ZrAlN in No. 157 by MACE-MPA-0 (machine-learned potential) -> elastic stiffness constant C44 40.46 GPa
ordered In0.75Ga0.25N in No. 9 by HSE06 -> computed bandgap energy 1.08 eV
Mn3Ge in No. 223 by PBEsol -> D(E) averaged from about 0.2 eV below to about 0.2 eV above E_F 1.424 states/eV per atom, spin polarisation near the Fermi level 40.58 %, highest spin magnetic moment among all atomic sites 0.757 μ_B [measured: Mn3Ge (P63/mmc): ordered moment 2.5 μB (for Mn, roughly, at 100 K, by neutron diffraction, on a powder)]
Y2Sc2InN5 in I4mm, +2% biaxial strain in the (001) plane by PBEsol (remark: doubtful) -> minimum distance from N to its nearest neighbors 2.200 Å
Ta5Al2C3 in R-3m, +1% biaxial strain in the (0001) plane by MACE-MPA-0 (machine-learned potential) -> strain energy 3.795 meV atom⁻¹, average in-plane stress (σ_xx + σ_yy)/2 (tensile > 0) 4.393 GPa
ZrS2, two-dimensional crystal, biaxially strained in plane by -1.5% by PBEsol -> lowest Γ-point phonon frequency excluding acoustic modes (imaginary reported as negative) 159.0 cm^-1
Be2HfCo in No. 225 by PBEsol -> elastic stiffness constant C44 74.32 GPa, Poisson's ratio (Voigt–Reuss–Hill average) 0.394
ordered Mg1.5Zn0.5SiO4 in No. 166, under biaxial strain of +2.4% in the (0001) plane, other dimensions fixed by HSE06@PBE -> computed minimum direct band gap 4.898 eV